| Formula | Symmetry | System | experimental value | Method | Remark | Highest phonon wavenumber at q = 0 (without LO–TO splitting) [cm⁻¹] |
|---|---|---|---|---|---|---|
| PbSnZr2O6 | P4/mmm, No. 123 | - | - | PBEsol | without LO-TO splitting | 755 |
| HfRh3 | Pm-3m | -3.6% biaxial strain in the (001) plane, other dimensions held | - | SevenNet-l3i5 (machine-learned potential) | without LO-TO splitting | 221 |
| SrAl2HfO6 | I-42m, No. 121 | - | - | r2SCAN | without LO-TO splitting | 772 |
| PbZrO3 | P4mm, No. 99 | +2% (001) biaxial strain | - | PET-MAD-S 1.6 (machine-learned potential) | without LO-TO splitting | 544 |
| layered hexagonal AlN | - | - | AlN (F-43m): highest zone-centre phonon 646 cm⁻¹ (film, infrared spectroscopic ellipsometry) | PBEsol | without LO-TO splitting | 688 |
| Sc2Te3 | C2/c, No. 15 | +1% (001) biaxial strain | - | PBEsol | without LO-TO splitting | 226 |
| WSTe | P-6m2, No. 187 | biaxially strained by +2.4% in the (0001) plane, cell otherwise fixed | - | PBE+D3(BJ) | without LO-TO splitting | 388 |
| Ge3Si | P-3m1, No. 164 | - | - | LDA | without LO-TO splitting | 398 |